First-principles data

We ran r2SCAN meta-GGA on Nb4CoIr3 in I4/mmm and found that its atomic volume is 15 Å3/atom. We ran TASK on ScSbO4 in Cmmm and found that its electron effective mass m* is 0.41 m_e. We ran HSE06 hybrid DFT on Zn3CdHg2Se4Te2 in Cm (remark: doubtful: the gap is so narrow that the bands may be inverted) and found that its electron effective mass m* is 0.06 m_e. We ran r2SCAN meta-GGA on orthorhombic perovskite potassium metaniobate (+1.6% biaxial strain in the (010) plane) and found that its maximum first-shell bond length around oxygen is 2.025 Å and its εzz (z normal to the (010) plane) is -0.798 %. When La2GeCN4F2 in C2/m is calculated with HSE06 hybrid DFT, the mh* (harmonic average over directions) is 0.799 m_e. We ran optPBE-vdW on Hg2Zn2TeS3 in Cm (remark: without LO-TO splitting) and found that its highest phonon wavenumber at q = 0 (without LO–TO splitting) is 281 cm-1. When TaPd2Ni in P4/mmm (-1.2% biaxial strain in the (001) plane) is calculated with HSE03 (remark: without LO-TO splitting), the highest phonon wavenumber at q = 0 (without LO–TO splitting) is 235 cm-1. When Mg2PdGa3 in Pmm2 is calculated with DFT (PBEsol) (remark: doubtful), the density of states within about 0.2 eV of the Fermi energy is 0.281 states/eV per atom. We ran r2SCAN meta-GGA on gallium sesquioxide in Pbcn (-0.5% biaxial strain in the (010) plane) and found that its strain energy is 0.644 meV per atom and its average in-plane stress (tensile positive) is -2.220 GPa. When CsLiS in P63/mmc is calculated with DSH, the calculated bandgap is 4.4 eV. We ran rSCAN on Hg2Sn2Bi3As in C2 and found that its density of states within about 0.4 eV of the Fermi energy is 0.149 states/eV per atom. When α-V2O5 in Pmmn is calculated with r2SCAN+rVV10, the calculated bandgap is 2.1 eV. In experiments on V2O5 (Pmmn), the optical gap is 2.11 eV (orthorhombic Pmmn, powder, 300 K, UV-vis diffuse reflectance). We ran MACE-MPA-0 (machine-learned potential) on IrPt in Pmma and found that its atomic volume is 15 Å3/atom. We ran r2SCAN meta-GGA on W2Ta2S7Se in P3m1 (remark: doubtful: it includes the strain energy of another functional's geometry) and found that its ΔEf is -1.0 eV per atom. When cubic cesium cadmium trichloride is calculated with HSE06+BSE, the refractive index at 589 nm including excitonic effects is 1.975. In the lab, CsCdCl3 (P63/mmc) shows a refractive index of 1.737 (at 589 nm, in the basal plane, grain immersion in white light). We ran DFT (PBEsol) on HfNb3Sn2 in Amm2 and found that its density of states within about 0.2 eV of the Fermi energy is 0.676 states/eV per atom.